formula & space group & system & functional & remark & net magnetic moment μ [Bohr magnetons per atom] & expt. \\
\hline
(110) B2 CoFe surface & - & 4.0-Å-thick slab & DFT (LDA) & - & 2.31 & - \\
(001) tetragonal Au2Mn surface & I4/mmm, no. 139 & 17.2-Å-thick slab & DFT-PBEsol & - & 1.37 & - \\
MnI2 & P-3m1 & sheet, 3 layers & DFT-r2SCAN & not the ground state & 1.67 & - \\
triclinic VTiP4O14 & P1, no. 1 & - & WC & - & 0.05 & - \\
CoCuFe4O8 & F-43m & - & PBE+U & - & 1.57 & Cu0.5Co0.5Fe2O4 (alloy, spinel, Fd-3m): saturation moment per atom 0.34207 μB (powder, 298 K, room-temperature value, SQUID magnetometry) \\
(010) orthorhombic CoTe2 surface & Pnnm, no. 58 & 6.3-Å-thick slab & DFT-PBE & doubtful & 0.27 & - \\
(10-10) hexagonal MoBaS3 surface & P63/mmc, no. 194 & 5.8-Å-thick slab & DFT-PBEsol & - & 0.26 & - \\
rhombohedral GaTiO3 & R3c, no. 161 & - & DFT-PBEsol & - & 0.20 & - \\
tetrataenite (FeNi) & - & (101) surface plane, 6.1-Å-thick slab & DFT-PBE & - & 1.72 & - \\
rhombohedral GaVAl6O12 & R3, no. 146 & - & SCAN & - & 0.10 & - \\
quaternary Heusler VFeCoAl & F-43m & (110) surface, 4.0 Å film & DFT-PBEsol & - & 0.00 & - \\
tetragonal CoMnAs & P4/nmm, no. 129 & - & DFT-PBEsol & - & 1.04 & - \\
(101) tetragonal Mn2LaSi2 surface & I4/mmm, no. 139 & 7.4-Å-thick slab & DFT-PBEsol & - & 0.85 & - \\
(101) tetragonal Ni2Pd surface & I4/mmm, no. 139 & 5.2-Å-thick slab & DFT-PBE & - & 0.61 & - \\
(001) Cr3S4-type Co3Se4 surface & - & 15.8-Å-thick slab & rSCAN & - & 0.34 & - \\
CaMnO3 & Pnma & (100) surface, 5.3 Å film & LAK & not the ground state & 0.60 & - \\
(11-20) rhombohedral PdNi surface & R-3m, no. 166 & 8.1-Å-thick slab & PW91 & - & 0.56 & - \\
hexagonal SnMn3 & P63/mmc, no. 194 & - & DFT-PBE & - & 1.31 & - \\
CrCl3 & - & atomically thin sheet & DFT-r2SCAN & - & 0.75 & - \\
Mn2Fe2Pt5Ni7 & P2 & - & DFT-PBEsol & - & 1.17 & - \\
(111) fcc Ni surface & - & 12.2-Å-thick slab & DFT (LDA) & - & 0.64 & - \\
Fe3Ni2 & Immm & - & DFT-PBE & - & 1.82 & Fe0.6Ni0.4 (alloy, Fm-3m): saturation moment per atom 1.8 μB (experimental value quoted from Swartzendruber et al.) \\
monoclinic Al2FeMnF10 & C2/m, no. 12 & - & DFT-PBEsol & - & 0.64 & - \\
(11-20) rhombohedral CrCuS2 surface & R3m, no. 160 & 5.2-Å-thick slab & SCAN & - & 0.75 & - \\